DFT (LDA) run on h-BN (P63/mmc), -1.5% biaxial strain in the (0001) plane finished: energy relative to the unstrained cell = 14.71 meV/atom, mean in-plane stress, positive in tension = -18.34 GPa
LAK run on Ba2FeTaO6 (P4/mmm, tetragonal), (001) biaxial strain, ε = -3% (remark: not the ground state) finished: theoretical band gap = 0.00 eV
PET-MAD-S 1.6 (machine-learned potential) run on MgS2 (R-3m, rhombohedral) finished: volume = 20.5 Å³/atom
DFT (r2SCAN) run on Li2Sr6SbAsO12 (R-3, rhombohedral), (11-20) biaxial strain, ε = -1.6% finished: lattice constant c = 10.89 Å, density = 5.285 g/cm³, mean distance to the nearest neighbour = 2.080 Å, shortest distance from As to its first shell of neighbours = 1.861 Å, longest distance from As to its first shell of neighbours = 1.871 Å, strain normal to the (11-20) plane = 1.012 %
PBE+D3(BJ) run on I-AuBr, sheared by +2.4% between the [001] and [100] axes finished: mean distance to the nearest neighbour = 2.438 Å, shortest distance from Br to its first shell of neighbours = 2.435 Å, longest distance from Br to its first shell of neighbours = 2.441 Å
SevenNet-l3i5 (machine-learned potential) run on Na7LiB4O10 (P1, triclinic), (001) plane strained biaxially by +2%, remaining dimensions unchanged finished: energy relative to the unstrained cell = 2.838 meV/atom, mean in-plane stress, positive in tension = 1.842 GPa
AM05 run on Ti2Pt2SiGe (P-4m2, tetragonal) finished: theoretical smallest direct gap = 0.877 eV
DFT (r2SCAN) run on A15 V3Si (remark: without LO-TO splitting) finished: highest zone-center phonon = 350 cm-1
DFT (PBE) run on BaSrTi2O6 (P4/mmm, tetragonal), in the unit cell of BaSrHf2O6 finished: theoretical smallest direct gap = 1.660 eV [experiment: BaSrTi2O6 (alloy, Pm-3m): smallest direct gap 3.96 eV (film, optical transmittance)]
DFT (PBE) run on ordered MgSe0.25Te0.75 (P-4m2, tetragonal), (100) biaxial strain, ε = +1.5% finished: volume = 33.5 Å³/atom
GFN1-xTB (tight binding) run on ordered Ga1.5Al0.5O3 (R3, rhombohedral), (0001) biaxial strain, ε = -0.8% finished: energy relative to the unstrained cell = 1.276 meV/atom, mean in-plane stress, positive in tension = -2.495 GPa
DFT (LDA) run on CrSb2 (Fdd2, orthorhombic), (010) biaxial strain, ε = -1.5% finished: magnetic moment = 0.00 μB/atom [experiment: unstrained CrSb2 (I4/mcm): saturation moment per atom 0.4 μB (saturation moment)]